DFT results

crystal; symmetry; system; functional; remark; result; experiment
MgSbSe₂Br; No. 12; -; TASK; -; theoretical smallest direct gap 2.475 eV; -
ordered Ga₀.₂Al₀.₈N; No. 82; -; SevenNet-l3i5 (machine-learned potential); -; elastic Debye temperature 800.2 K; -
La₂Pt; No. 140; -; DFT (LDA); -; formation energy -0.71 eV per atom; -
monoclinic HfO2; P21/c; at 4 GPa; AM05; -; theoretical smallest direct gap 4.119 eV; HfO2 (monoclinic, P21/c) at ambient pressure: smallest direct gap 5.61 eV (powder, 300 K, diffuse reflectance)
BaAs; No. 187; -; B3LYP; -; theoretical band gap 1.43 eV; -
Mo2WMn6Pt3; C2/m; -; DFT (r2SCAN); doubtful; "density of states within about 0.4 eV of the Fermi level 0.654 states/eV per atom; spin polarisation near the Fermi level -38.75 %; largest spin moment on one atom 2.801 μB"; -
MnFe₃Ni₂Ge₂; No. 69; -; hybrid DFT (HSE06); -; net magnetic moment 1.67 μB per atom; -
Zr4AlB7; P-6m2; -; DFT (PBEsol); -; "density of states within about 0.4 eV of the Fermi level 0.117 states/eV per atom; shear modulus (Hill average) 195.2 GPa; Young's modulus (Hill average) 451.2 GPa; highest zone-centre vibration of the computed cell 790.4 cm⁻¹; Poisson's ratio (Hill average) 0.155; longitudinal speed of sound in a polycrystal 9.017 km/s"; -